formula & symmetry & case & method & result & experiment \\
\hline
CeSmAl2O6 & Pmc21 & - & DFT-PBE & K0 177 GPa & - \\
CuHgSeCl & Pbam & - & DFT-PBE & theoretical density 6.16 g/cc; E_compound − E_competing phases 10 meV/atom; energy of cohesion 2.30 eV/atom & CuHgSeCl (orthorhombic): density 6.71 g/cm³ \\
VCo3B2 & P6/mmm & - & DFT-PBE & total magnetic moment per atom 0.0 μB/atom & - \\
monoclinic sodium rhodium osmium oxide (NaRh2OsO6) & C2/m & - & DFT (r2SCAN) & total magnetic moment per atom 0.3 μB/atom & - \\
tetragonal ZrSiSb & P4/nmm & - & DFT (r2SCAN) & K0 112 GPa & - \\
orthorhombic rhenium iron cobalt silicide (Re2FeCoSi2) & Ama2 & - & DFT (r2SCAN) & total magnetic moment per atom 0.0 μB/atom & - \\
trigonal Li8SiAs & P-3m1 & - & DFT-PBE & total magnetic moment per atom 0.0 μB/atom & - \\
MnSiO4 & Cmmm & - & r2SCAN+U & shear modulus G 171 GPa; Young's modulus E 427 GPa & - \\
hexagonal Y3LuCaSi3O13 & P63 & - & DFT (r2SCAN) & calculated direct band gap 5.40 eV & - \\
tetragonal Na2C2 (sodium carbide) & I41/acd & - & DFT (r2SCAN) & calculated direct band gap 3.83 eV & - \\
monoclinic titanium oxide (Ti5O8) & C2/m & - & DFT (r2SCAN) & ΔEf -3.2 eV/atom & - \\
zircon-type PaSiO4 & - & - & DFT (r2SCAN) & ΔEf -3.4 eV/atom & - \\
tetragonal lanthanum rhodium boride (LaRh4B4) & P42/n & - & DFT-PBE & total magnetic moment per atom 0.0 μB/atom & - \\
orthorhombic TaNbCo intermetallic & Fmmm & - & DFT (r2SCAN) & total magnetic moment per atom 0.0 μB/atom & - \\
tetragonal cesium cobalt iron fluoride (CsCoFeF7) & P4mm & - & r2SCAN+U & ΔEf -2.6 eV/atom & - \\
Cs2AgNiF6 & P4/mmm & - & r2SCAN+U & largest atomic magnetic moment 1.71 Bohr magnetons; μ0M 0.00 T; energy by which FM order is favored over the best competing order -28 meV per magnetic atom & - \\
orthorhombic cesium titanium bromide (CsTiBr3) & Cmcm & - & r2SCAN+rVV10 & largest atomic magnetic moment 1.45 Bohr magnetons; μ0M 0.00 T; energy by which FM order is favored over the best competing order -113 meV per magnetic atom & - \\
cubic calcium iron titanium oxide (CaFe3Ti4O12) & Im-3 & - & DFT (r2SCAN) & largest atomic magnetic moment 3.36 Bohr magnetons; μ0M 0.00 T; energy by which FM order is favored over the best competing order -3 meV per magnetic atom & ordered moment 3.78 μB (for Fe, 1.5 K, neutron powder diffraction) \\
tetragonal ThLa4P3S2 & I4/mmm & - & DFT-PBEsol & atomic volume 25 Å³/atom & - \\
monoclinic cadmium nickel cobalt selenide (Cd4Ni3Co2Se9) & C2 & - & DFT (r2SCAN) & theoretical density 5.60 g/cc; E_compound − E_competing phases 76 meV/atom; energy of cohesion 3.25 eV/atom & - \\
hexagonal Cr3Nb3BP2 & P-62m & - & DFT (r2SCAN) & shear modulus G 147 GPa; Young's modulus E 369 GPa & - \\
orthorhombic Rh3Hf3Sb2As & Imm2 & - & DFT (r2SCAN) & total magnetic moment per atom 0.0 μB/atom & - \\
Cs2LiTlCl6 & Fm-3m & - & r2SCAN+rVV10 & ΔEf -1.8 eV/atom & - \\
tetragonal lithium cobalt zirconium oxide (Li2CoZrO4) & I-4m2 & - & r2SCAN+U & ΔEf -2.6 eV/atom & - \\
rhombohedral CoSiB2O6 & R-3 & double counting: following, kelvin: 600 & PBEsol+DMFT at 600 K & mean persistent Co moment (DMFT) 2.9 Bohr magnetons & - \\
KRu2As2 & I4/mmm & - & DFT (r2SCAN) & excess of occupied over unoccupied states in the immediate vicinity of EF 23 %; min(DOS just below EF, DOS just above EF) 0.44 per eV per atom & - \\
tetragonal PaPb2O4Cl & P4/mmm & - & DFT-PBE & atomic volume 18 Å³/atom & - \\
Na2MgSe2 & Ibam & - & hybrid DFT (HSE06) & calculated band gap 3.1 eV & - \\
Hf3CoCu2Al3 & P-62m & - & DFT (r2SCAN) & calculated band gap 0.0 eV & - \\
CsSbTe2 & R-3m & - & r2SCAN+rVV10 & K0 30 GPa & - \\
monoclinic FeLaSrGeO6 & Cm & - & r2SCAN+U & atomic volume 12 Å³/atom & - \\
orthorhombic calcium vanadium nitride (Ca2VN3) & Cmcm & - & DFT (r2SCAN) & total magnetic moment per atom 0.0 μB/atom & - \\